DFT results

ZrSbSe in Immm, (100) surface, 3.8 Å film by r²SCAN -> density of electronic states g(E) within roughly 0.2 eV on either side of the Fermi level 0.221 states/eV per atom
hexagonal WSi<sub>2</sub> in P6<sub>2</sub>22 by vdW-DF-cx -> calculated HOMO-LUMO gap 0.031 eV
Ba<sub>8</sub>CaSe<sub>3</sub>Te<sub>6</sub> in P31m by HSE06 -> calculated band gap 2.35 eV
Ga<sub>3</sub>Al<sub>10</sub>Zn<sub>2</sub>P<sub>6</sub>As<sub>9</sub> in Cm, far configuration by GAM (remark: doubtful: it includes the strain energy of another functional's geometry) -> pair interaction energy (negative = attractive) 0.013 eV
WSSe in Pnnm by HSE06+D3 -> calculated band gap 1.57 eV [measured: WSSe (P3m1): optical gap 1.9 eV (film, 1 layer, 0 K, photoluminescence)]
SiS<sub>2</sub> in C2/c by r²SCAN+D3(BJ) -> Voigt–Reuss–Hill shear modulus 8.28 GPa, Young's modulus E in the Hill approximation 21.41 GPa, ν<sub>VRH</sub> 0.293
CaTl2O4 in Cmcm, neutral Tl vacancy, 42-atom cell, from the pure elements by r²SCAN (remark: doubtful) -> formation energy 5.74 eV
InGa6AlN8 in F-43m, neutral Cu interstitial, 32-atom cell, from the pure elements by SevenNet-0 (machine-learned potential) -> formation energy 3.93 eV
Hf<sub>2</sub>TaSSe<sub>5</sub>, Bi substitutional on Ta in a sheet, site fraction 1/5 by HSE12s -> density of electronic states g(E) within roughly 0.4 eV on either side of the Fermi level 0.177 states/eV per atom
La<sub>3</sub>Cu<sub>2</sub>Zn<sub>7</sub> in C2/m by MACE-MPA-0 (machine-learned potential) -> mean atomic volume 19.2 Å^3/atom
Ba<sub>2</sub>CoGe<sub>2</sub>O<sub>7</sub> in P-42<sub>1</sub>m, neutral O-site vacancy (next to 1 Co and 1 Ge), 24-atom supercell by r²SCAN -> average nearest-neighbor outward relaxation at the defect site -0.197 Å, maximum host-atom displacement 0.346 Å
Ti<sub>2</sub>Mo<sub>2</sub>N<sub>3</sub> in I4/mmm by r²SCAN -> density of electronic states g(E) within roughly 0.2 eV on either side of the Fermi level 0.371 states/eV per atom